When ZnSnO3 (R-3) is measured, the band gap is 3.7 eV (powder, optical absorption). Calculations on ZnSnO3 (C2/m) with HSE06@PBE yield a calculated electronic band gap of 2.41 eV. Experimentally, InSe (P-6m2) has an optical gap of 2.84 eV (film, 1 layer, 300 K, photoluminescence). With HSE06@PBE, we obtain for a nanosheet of epsilon-indium monoselenide (layer count 3) a calculated electronic band gap of 1.31 eV. With DFT (PBE), we obtain for triclinic NbTaBr5Cl3 (#1) a calculated electronic band gap of 0.87 eV. Calculations on a (010)-oriented surface of monoclinic magnesium metavanadate (MgV2O6) (#12) (6.9 Å thick film) with HSEsol yield a calculated electronic band gap of 4.29 eV. Calculations on rhombohedral Al3Ga2AsSb4 (#160) with PBEsol+D3 yield a calculated electronic band gap of 0.33 eV. With PBE0@PBE, we obtain for triclinic diphosphorus trisulfide (P2S3) (#2) a calculated electronic band gap of 3.28 eV. In the lab, WS2 (monolayer, P63/mmc) shows an optical gap of 1.96 eV (monolayer, 300 K, photoluminescence). Calculations on a nanosheet of 2H-tungsten disulphide (#194) (1 ML) with rev-vdW-DF2 yield a calculated electronic band gap of 1.88 eV. Measurements on bulk NiS (hexagonal NiAs-type, low-temperature phase, P63/mmc) find a band gap of 0.15 eV (single crystal, optical reflectivity). With DFT (PBE), we obtain for a (001)-oriented surface of cubic nickel monosulfide (NiS) (#225) (9.3 Å thick film) a calculated electronic band gap of 0.00 eV. Measurements on bulk Pb (Fm-3m) find a band gap of 0 eV (a metal, no gap). With r2SCAN meta-GGA, we obtain for the (10-10) surface of hcp Pb (P63/mmc) (9.0 Å film) a calculated electronic band gap of 0.00 eV. Experiment gives Mo0.5W0.5Se2 (monolayer, P63/mmc) an optical gap of 1.63 eV (monolayer, 12 K, photoluminescence). Calculations on a nanosheet of orthorhombic MoWSe4 (#59) (layer count 2) with optB88-vdW yield a calculated electronic band gap of 1.25 eV. Calculations on the orthorhombic IrSbTe (100) surface (#29) (6.4 Å thick film) with HSE06@PBE yield a calculated electronic band gap of 0.78 eV. Calculations on the tetragonal NbTi2N3 (001) surface (#139) (19.4 Å thick film) with revPBE yield a calculated electronic band gap of 0.00 eV. With DFT-LDA, we obtain for monoclinic Mo3WSe2Te6 (#6) a calculated electronic band gap of 0.67 eV. Experimentally, bulk Tl (P63/mmc) has a band gap of 0 eV (a metal, no gap). With DFT (PBEsol), we obtain for the (111) surface of Tl (Im-3m) (5.7 Å film) a calculated electronic band gap of 0.00 eV. In the lab, bulk AgInSe2 (I-42d) shows a band gap of 1.18 eV. Calculations on the (110) surface of chalcopyrite AgInSe2 (I-42d) (6.4 Å film) with DFT-LDA yield a calculated electronic band gap of 1.15 eV. With PBE+D3(BJ), we obtain for monoclinic Sn2SSe3 (#6) a calculated electronic band gap of 0.54 eV. Calculations on the trigonal ZnHgSe2 (11-20) surface (#156) (4.1 Å thick film) with DFT (PBE) yield a calculated electronic band gap of 2.21 eV. Experimentally, SiO2 (amorphous, fused silica) has a band gap of 8.9 eV. Calculations on orthorhombic silicon dioxide (SiO2) (#33) with DFT-LDA yield a calculated electronic band gap of 6.86 eV. With HSE06+D3(BJ), we obtain for tetragonal SrLi4N2 (#141) a calculated electronic band gap of 1.93 eV. Experimentally, SnO (P4/nmm) has an optical gap of 4.2 eV (nanostructure, 1 layer, electron energy-loss onset). With DFT-LDA, we obtain for a nanosheet of alpha-stannous oxide (1 ML) a calculated electronic band gap of 2.98 eV. When bulk GeTe (R3m) is measured, the optical gap is 0.8 eV (crystalline, approximate absorption edge, probably Burstein-shifted above the true gap). With HSEsol, we obtain for the alpha-germanium monotelluride (11-20) surface (#160) (16.6 Å thick film) a calculated electronic band gap of 0.92 eV. Calculations on Li2TaNbS6 (R3) with HSE06@PBE yield a calculated electronic band gap of 1.77 eV. Experimentally, bulk Si (cubic, Fd-3m) has a band gap of 1.12 eV (298 K). With DFT (PBEsol), we obtain for the silicon-II (110) surface (11.8 Å thick film) a calculated electronic band gap of 0.00 eV. With HSE06@PBE, we obtain for a nanosheet of monoclinic Bi2Sb2S3Te2Se (#8) (1 ML) a calculated electronic band gap of 1.27 eV.